Computed values

| formula | space group | case | functional | computed band gap [eV] | measured |
|---|---|---|---|---|---|
| TiSnSi2O8 | Cmmm | - | HSEsol | 3.51 | - |
| cubic barium zirconate | - | biaxial ε_∥ = +2%, (111) plane | LAK | 3.52 | unstrained BaZrO3 (cubic perovskite, Pm-3m): band gap 5.3 eV |
| Cu2Ca3O4Cl2 | I4/mmm | biaxial ε_∥ = +1%, (001) plane | DFT (PBE) | 0.00 | unstrained Cu2Ca3O4Cl2 (I4/mmm): band gap 1.4 eV (single crystal, 77 K, scanning tunnelling spectroscopy) |
| hexagonal close-packed zirconium | - | at p = 8 GPa | PW91 | 0.00 | Zr (P63/mmc) at ambient pressure: band gap 0 eV (a metal, no gap) |
| AlBiSc2O6 | P-6m2 | - | hybrid DFT (HSE06) | 2.93 | - |
| WN | P63mc | - | TPSS | 0.00 | - |
| Ni2BaP2 | I4/mmm | - | DFT (PBEsol) | 0.00 | band gap 0 eV (a metal, no gap) |
| HfAl2SrO6 | P4/mmm | - | HSE06@PBE | 3.94 | - |
| Zn3CdO4 | Cm | biaxial ε_∥ = +1.2%, (001) plane | DFT (PBEsol) | 0.28 | Zn3CdO4 (alloy, P63mc): band gap 2.46 eV (film, near-band-edge luminescence) |
| 1T-tin diselenide | - | ε_[1-100] = -2.25%, uniaxial | PBE+D3(BJ) | 0.25 | unstrained SnSe2 (P-3m1): band gap 1.2 eV (300 K, optical absorption) |
| VSi3C4 | P3m1 | - | GFN1-xTB (tight binding) | 0.00 | - |
| GeSi3 | P3m1 | biaxial ε_∥ = -1.5%, (0001) plane | DFT (r2SCAN) | 0.59 | - |